Calculated properties

Within CHGNet 0.3.0 (machine-learned potential), a sheet of gallium(II) sulfide is found to have a lowest q = 0 optical phonon frequency ν_opt (minus sign if imaginary) of 36.74 1/cm.

Within r2SCAN, nickel is found to have a mean density of states in a window of roughly ±0.2 eV centred on EF of 1.216 states/eV per atom, a Fermi velocity averaged over the Fermi surface of 3.584 10⁵ m/s, a near-EF spin polarization of -76.88 % and a maximum atom-resolved spin moment of 0.836 μ_B. In experiments on Ni (Fm-3m), the ordered moment is 0.62 μB (for Ni, neutron scattering).

Within MACE-MPA-0 (machine-learned potential), ordered ZnSe₀.₅Te₀.₅ (No. 166) is found to have an elastic stiffness coefficient c44 of 29.09 GPa, a Poisson's ratio (Voigt–Reuss–Hill average) of 0.294, an aggregate compressional wave velocity VP of 3.833 km/s, a transverse wave speed cT in a polycrystalline solid of 2.069 km/s and an elastic-constant Debye temperature TD of 247.3 K.

In3Ga2P3As2 (R3m) (at 4 GPa) was studied in PBEsol, where its calculated band gap Eg equals 0.28 eV.

osmium nickel silicide (OsNi₂Si) (No. 225) was studied in PBEsol (remark: doubtful: the cell is unstable against strain in DFT), where its elastic stiffness coefficient c11 equals 163.5 GPa, its elastic stiffness coefficient c12 equals 319.9 GPa and its elastic stiffness coefficient c44 equals 22.62 GPa.

GeHf₂O₈Sn (No. 71) (+1% (100) biaxial strain) was studied in r2SCAN, where its strain energy per atom equals 2.716 meV/atom and its mean in-plane stress σ∥ (positive = tensile) equals 3.690 GPa.

Within PBE+D3(BJ), ordered W₀.₅Mo₀.₅O₂ (No. 187) is found to have an average volume per atom of 11.5 A^3/atom.

Within PBE, ordered Mn₃Sn₀.₅Ge₀.₅ (No. 123) (under uniaxial strain of +1% in the [100] direction) (remark: not the ground state) is found to have a mean density of states in a window of roughly ±0.2 eV centred on EF of 1.039 states/eV per atom, a near-EF spin polarization of -3.17 %, a maximum atom-resolved spin moment of 2.206 μ_B, a strain energy per atom of 0.464 meV/atom and a uniaxial stress (+ tensile, − compressive) of 1.489 GPa.

Within PET-OMAD-S (machine-learned potential), hafnium niobium nitride (Hf₅NbN₆) (No. 164) (+1% (0001) biaxial strain) is found to have an average volume per atom of 11.4 A^3/atom.

Within PBE+D3(BJ), NbS₃SeW (No. 12) (-1.5% (100) biaxial strain) (remark: doubtful) is found to have a mean density of states in a window of roughly ±0.4 eV centred on EF of 0.471 states/eV per atom.

Within PET-OMat-S (machine-learned potential), strontium silver arsenide (SrAg₂As₂) (No. 129) is found to have an average volume per atom of 22.7 A^3/atom.

intermetallic FePtCo₆ (No. 123) was studied in PBEsol, where its mean density of states in a window of roughly ±0.2 eV centred on EF equals 1.183 states/eV per atom, its near-EF spin polarization equals -60.11 % and its maximum atom-resolved spin moment equals 2.541 μ_B.